Task: estimate the r²SCAN+rVV10 result for Pd2HfGa (Fm-3m).
Answer: formation energy from the elements -0.75 eV/atom

Task: estimate the DFT (LDA) result for B2 YIr.
Answer: formation energy from the elements -0.79 eV/atom
In the lab, it shows a formation enthalpy of -132 kJ/mol, or -0.683 eV/atom (powder, direct synthesis calorimetry at 1473 K).